Formula; Symmetry; System; Method; Remark; Result; expt.
cubic K2PtBr6; Fm-3m; -; DFT (r2SCAN); -; CBM effective mass 0.47 m0; -
Ge7C; C2/m; +0.75% biaxial strain in the (001) plane; DFT (PBEsol); -; "density of states N(E) averaged over approximately E_F ± 0.4 eV 0.124 states/eV per atom; E_strained − E_unstrained 1.119 meV/atom; half-trace of the in-plane stress tensor (compression negative) 1.260 GPa"; -
Cs6OCl4; R-3c; -1% biaxial strain in the (0001) plane; MACE-MPA-0 (machine-learned potential); -; cell volume per atom 40.2 Å³/atom; unstrained Cs6OCl4 (R-3c): volume = 38.18 Å³/atom (diffraction)
Au5Ag6In3; P3m1; -0.75% biaxial strain in the (0001) plane; PET-OMat-S (machine-learned potential); -; cell volume per atom 19.1 Å³/atom; -
K1 Sb2; Fd-3m; -; DFT (r2SCAN); doubtful; formation energy -0.29 eV per atom; -
InGaAlP3; Cm; -; PET-MAD-S 1.6 (machine-learned potential); without LO-TO splitting; top zone-centre optical mode 421 cm⁻¹; -
Co1 Fe2 Pd1; R3m; fixed Fe2CoNi cell; DFT (PBE); -; net magnetization 1.75 μ_B/atom; -
C1 N3 Ti4; Pmmm; at 6 gigapascals; DFT (r2SCAN); -; density of states N(E) averaged over approximately E_F ± 0.4 eV 0.351 states/eV per atom; -
Ge3Si3N8; Cc; -; PET-MAD-S 1.6 (machine-learned potential); -; bulk elastic modulus 204 GPa; -
Al1 In2 N4 Y1; Pm; -; DFT (PBEsol); without LO-TO splitting; top zone-centre optical mode 657 cm⁻¹; -
O8 Si2 Ta1 Y1; I-4; -; DFT (PBE); doubtful; CBM effective mass 4.38 m0; -
Mg2 S2 Se1 Te1 Zn2; P1; ε_biax = -3% in the (001) plane, all other strains zero; DFT (PBE); -; CBM effective mass 0.20 m0; -
Sn3SSe3Te2; -; sheet; DFT (r2SCAN); -; calculated minimum direct band gap 0.291 eV; -
Hf1 N2 W1; P-6m2; +3% strain applied along the [1-100] axis; LAK; -; density of states N(E) averaged over approximately E_F ± 0.2 eV 0.308 states/eV per atom; -
rock-salt gallium(III) antimonide; -; -; DFT (LDA); doubtful: it includes the strain energy of another functional's geometry; formation energy 0.04 eV per atom; GaSb (F-43m): formation enthalpy = -41.9 kJ/mol
PtIn2; Fm-3m; -; AM05; -; C44 33.65 GPa; -